crystal & space group & case & functional & remark & result & measured \\
\hline
wurtzite GaP & P6$_3$mc & +1.5% (10-10) biaxial strain, out-of-plane dimension fixed & DFT (r2SCAN) & - & nearest-neighbor distance averaged over all atoms 2.373 Å; shortest bond length from Ga to its first coordination sphere 2.373 Å; distance from gallium to the furthest atom in its first coordination sphere 2.400 Å & - \\
CdBe$_3$Se$_3$Te & R3m & - & hybrid DFT (HSE06) & - & average volume per atom 21.1 A^3/atom & - \\
Mg$_2$CdZnTe$_4$ & Pmm2 & - & WC & - & electron effective mass m* 0.12 m_e & - \\
Na2La4Ta2S11O & P1 & at 6 GPa & DFT (PBEsol) & doubtful & low-frequency dielectric constant 25.8 & - \\
HfZr$_2$MoN$_4$ & Pmmm & - & SevenNet-l3i5 (machine-learned potential) & - & isotropic shear modulus μ (Hill approximation) 88.72 GPa; Young's modulus (Voigt–Reuss–Hill average) 240.5 GPa; Poisson's ratio (Voigt–Reuss–Hill average) 0.355; longitudinal acoustic velocity (polycrystalline average) 6.609 km/s; aggregate shear-wave velocity V$_S$ 3.130 km/s; elastic-constant Debye temperature T$_D$ 461.1 K & - \\
Ga2In2S2SeTe & Cm & - & DFT-LDA & - & average volume per atom 25.9 A^3/atom & - \\
SrO$_2$ & Cmcm & - & DFT-LDA & - & average volume per atom 16.4 A^3/atom & SrO2 (I4/mmm): volume 13.76 Å³/atom (diffraction) \\
SrZn$_2$O$_3$ & Cmmm & - & DFT (r2SCAN) & - & calculated min. direct gap 1.698 eV & - \\
AgTlTe & P-6m2 & - & DFT (PBEsol) & - & frequency of the lowest Γ-point optical mode (negative values denote imaginary frequencies) 14.79 cm-1 & - \\
LiF & I4/mmm & - & vdW-DF3-opt2 & - & average volume per atom 10.5 A^3/atom & LiF (Fm-3m): volume 8.17 Å³/atom (diffraction) \\
CoNiGe4 & R-3m & at 2.5 GPa & DFT (r2SCAN) & - & calculated band-gap energy 0.00 eV & - \\
1T-VS$_2$ & - & +3.38% shear deformation between [11-20] and [0001] & HSE06+D3(BJ) & - & maximum atom-resolved spin moment 1.136 Bohr magnetons; strain energy 1.856 meV/atom; shear stress 1.058 GPa & - \\